First-principles data

Cs2(SH)(SeH) in P42/m, (120) surface
functional: r²SCAN+rVV10
surface formation energy: 0.30 J/m²

antifluorite Na2O
functional: r2SCAN
volume per atom: 13.8 Å³/atom
experimental value: volume = 14.25 Å³/atom (diffraction)

Pd3Al4 in #166
functional: r2SCAN
ΔH_f: -0.81 eV atom⁻¹

HgMn6O13 in P-1
functional: r²SCAN+U
elastic shear modulus: 34 GPa
modulus of elasticity in tension: 89 GPa

Sr12Ta7ReO32 in #1
functional: HSE06
calculated band gap including spin-orbit coupling: 2.56 eV
theoretical density: 6.30 g cm⁻³
signed distance to the hull of all other phases (positive above): 57 meV/atom

(001) Ni2Pd4Pt3 surface in #139
functional: r2SCAN
workfunction: 5.08 eV

Cs8PdI6 in I4/mmm, (321) surface
functional: r²SCAN+rVV10
surface formation energy: 0.28 J/m²

Mg3Zn8SiTe12 in #1
functional: HSEsol
calculated band gap E_g: 1.37 eV

NiWO4 in #13
functional: HSE06
magnetic moment per atom: 0.00 μB/atom

Ba5W4O15 in #166
functional: r²SCAN+rVV10
bulk modulus: 104 GPa

(103) Cu2ZnGeO4 surface in #122
functional: r2SCAN
surface formation energy: 1.01 J/m²

(10-110) Pa3Zr2N5 surface in #166
functional: r2SCAN
remark: on (1 0 −1 10), with the saddle 0.29 eV below the gas
energy barrier for dissociating gaseous N2 on the surface (r²SCAN): 0.00 eV

(001) Ba2Bi surface in #139
functional: r²SCAN+rVV10
surface formation energy: 0.43 J/m²

TiVO3 in #148
functional: r2SCAN
ΔH_f: -2.99 eV atom⁻¹

Na2MgSiO4 in #7
functional: HSE06
ΔH_f: -2.54 eV atom⁻¹

(C3AsN3F8)3(C3AsN3IF7) in #1, (-112)-oriented surface
functional: r²SCAN+rVV10
surface formation energy: 0.14 J/m²

SrIn2S4 in #70
functional: HSE06
calculated E_g^dir: 3.22 eV
calculated band gap including spin-orbit coupling: 3.19 eV

Sr24TcSi7O8 in #6
functional: r²SCAN+rVV10
magnetic moment per atom: 0.03 μB/atom

InSe2 in #12
functional: r²SCAN+rVV10
ΔH_f: -0.51 eV atom⁻¹

Co16MoO4(TeO6)4(TeO3)3 in #1
functional: r²SCAN+U+rVV10
ΔH_f: -1.29 eV atom⁻¹

Sc2Zr2GeSi2Se in #59
functional: r2SCAN
magnetic moment per atom: 0.00 μB/atom

UMnPt6 in #123
functional: r2SCAN
ΔH_f: -0.69 eV atom⁻¹

pyrochlore Gd2Ge2O7
functional: HSE06
calculated E_g^dir: 5.01 eV

ZrMnNi4 in #216
functional: r2SCAN
maximum local moment m_max: 3.98 μ_B
J_s: 0.78 T
unsigned degree of spin polarisation at E_F: 44 %
energy gain of the FM state over the most stable alternative spin configuration: 80 meV per magnetic atom